BEEF-vdW run on Al5CuNi2 (Pm) finished: density of states within about 0.2 eV of the Fermi energy = 0.368 states/eV per atom
LDA run on CsF5K2Rb2 (C2/m), uniaxially strained by -3% along [001] finished: theoretical minimum direct band gap = 5.510 eV
r2SCAN+D3(BJ) run on Sc3BrCl2I6 (Cm) finished: conduction-band effective mass = 2.80 m0
r2SCAN+SOC run on AlRhW2 (Pmm2) finished: E_form = -0.06 eV per atom
HSE06 run on Cs2AuBr (P4/mmm) finished: theoretical minimum direct band gap = 3.280 eV
r2SCAN run on Hg2Li2SeTe (C2/m) finished: E_form = -0.68 eV per atom
HSE06 run on F6GeNi (R-3) (remark: doubtful: it includes the strain energy of another functional's geometry) finished: E_form = -2.54 eV per atom
HSE06 run on Mn3Sn (P4mm) (remark: doubtful) finished: net spin moment = 0.00 Bohr magnetons per atom
PBEsol run on GeSiY2Zr2 (P4mm) finished: E_form = -0.75 eV per atom
r2SCAN run on CsIn2NbTe4 (I-42m) finished: direction-averaged optical dielectric constant = 8.169, mean long-wavelength refractive index = 2.858
HISS run on RbSTeY (R3m), at the lattice parameters of CsYSTe (remark: without LO-TO splitting) finished: ω_max(Γ) = 238 cm-1
PBEsol+SOC run on CuMo2Rh (Pmmm) finished: density of states within about 0.2 eV of the Fermi energy = 0.671 states/eV per atom, mean Fermi speed = 4.479 10⁵ m/s
TASK run on I3PZn3 (Pm), uniaxial [100] strain of -3.6%, laterally clamped finished: theoretical minimum direct band gap = 3.399 eV
HISS run on Cl2HK (I4/mcm) finished: theoretical Eg = 7.52 eV
r2SCAN run on OSr3Te2 (P-3m1) finished: average volume per atom = 29.8 Å³/atom
PBEsol run on BiO8Sb3 (C2) finished: static dielectric constant = 22.8
PET-OMat-S (machine-learned potential) run on chalcopyrite As2BeSi finished: average volume per atom = 19.4 Å³/atom
SevenNet-0 (machine-learned potential) run on Mn3CuN (P-4m2) (remark: doubtful) finished: highest zone-center phonon frequency of the computed cell = 541.4 cm-1
PBEsol run on Ba2LaNbO6 (C2/m), +1% uniaxial strain along [100] finished: average volume per atom = 15.9 Å³/atom; vs measured: unstrained Ba2LaNbO6 (C2/m): volume 16.10 Å³/atom (diffraction)
PBEsol run on Sc2CdO4 (R3m) finished: compression modulus = 152 GPa
PBEsol run on ordered Cd0.75Hg0.25Te (Pm) finished: lowest zone-center optical phonon frequency (negative if imaginary) = 21.24 cm-1
PBEsol run on Sr2CaMg6Sb6 (P-31m) finished: average volume per atom = 29.1 Å³/atom
r2SCAN run on ordered SnSe0.6Te0.4 (Immm) finished: E_form = -0.33 eV per atom
HISS run on AgAl4 (I4/mmm) finished: theoretical Eg = 0.00 eV
HSE06 run on Al2CaO4 (Fd-3m) finished: theoretical Eg = 5.95 eV
PET-MAD-S 1.6 (machine-learned potential) run on GaPt2SbZr2 (I-42d), under 1 GPa pressure finished: lowest zone-center optical phonon frequency (negative if imaginary) = 92.96 cm-1
GFN1-xTB (tight binding) run on B6NP5 (Pmm2) finished: elastic-constant Debye temperature TD = 902.5 K
PBEsol run on Al3PdZr2 (R-3m) finished: c-axis resistivity–mean free path product = 12.31 10⁻¹⁶ Ω m², ν (Hill average) = 0.260, polycrystalline longitudinal sound velocity = 6.280 km/s, aggregate shear-wave velocity VS = 3.578 km/s, elastic-constant Debye temperature TD = 460.3 K
PET-OMat-S (machine-learned potential) run on Br6In2Se (I4/m) finished: average volume per atom = 33.3 Å³/atom
WC run on HfSeH2 (R3m), -0.75% biaxial strain in the (0001) plane finished: theoretical minimum direct band gap = 0.525 eV
HSE06 run on AsN3Nb2Ta2 (Pmm2), +0.8% (001) biaxial strain finished: theoretical minimum direct band gap = 0.698 eV, strain energy = 3.036 meV per atom, mean in-plane stress σ∥ (positive = tensile) = 4.908 GPa
r2SCAN run on As2CNTi4 (P-3m1), at the lattice parameters of Ti4CSb2N finished: density of states within about 0.2 eV of the Fermi energy = 0.557 states/eV per atom